Q: What does PET-MAD, harmonic, on a structure that the potential relaxed and DFT didn't give for monoclinic Th2SiP6O21 [P21]?
A: The lowest optical phonon at Γ (negative if imaginary) by a learned potential is 34 cm⁻¹, the highest phonon at Γ without the LO shift by a learned potential is 1249 cm⁻¹, the lowest phonon among the waves that double the cell (negative if imaginary) by a learned potential is -3 cm⁻¹ and the top of the phonon spectrum by a learned potential is 1256 cm⁻¹.

Task: estimate the PET-OMAD, harmonic (on a structure that the potential relaxed and DFT didn't) result for BeZnSn2Sb4 [I-4].
Answer: lowest optical phonon at Γ (negative if imaginary) by a learned potential 49 cm⁻¹, highest phonon at Γ without the LO shift by a learned potential 470 cm⁻¹, lowest phonon among the waves that double the cell (negative if imaginary) by a learned potential 34 cm⁻¹, most imaginary phonon (negative, or 0 if there is none) by a learned potential 0 cm⁻¹, top of the phonon spectrum by a learned potential 473 cm⁻¹ and mean phonon frequency by a learned potential 159 cm⁻¹

Task: estimate the a learned potential, harmonic, on a structure that the potential relaxed and DFT didn't result for tetragonal lithium calcium tin sulfide (Li2CaSnS4) [I-42m].
Answer: lowest optical phonon at Γ (negative if imaginary) by a learned potential 114 cm⁻¹, highest phonon at Γ without the LO shift by a learned potential 416 cm⁻¹, lowest phonon among the waves that double the cell (negative if imaginary) by a learned potential 46 cm⁻¹, most imaginary phonon (negative, or 0 if there is none) by a learned potential 0 cm⁻¹, top of the phonon spectrum by a learned potential 474 cm⁻¹ and mean phonon frequency by a learned potential 232 cm⁻¹

Q: What does a learned potential, harmonic, on a structure that the potential relaxed and DFT didn't give for tetragonal silver perrhenate [I-42d]?
A: The lowest optical phonon at Γ (negative if imaginary) by a learned potential is -24 cm⁻¹, the highest phonon at Γ without the LO shift by a learned potential is 994 cm⁻¹, the lowest phonon among the waves that double the cell (negative if imaginary) by a learned potential is 15 cm⁻¹ and the top of the phonon spectrum by a learned potential is 995 cm⁻¹.
As measured, AgReO4 (I41/a) has a highest zone-centre phonon of 943 cm⁻¹ (powder, Raman).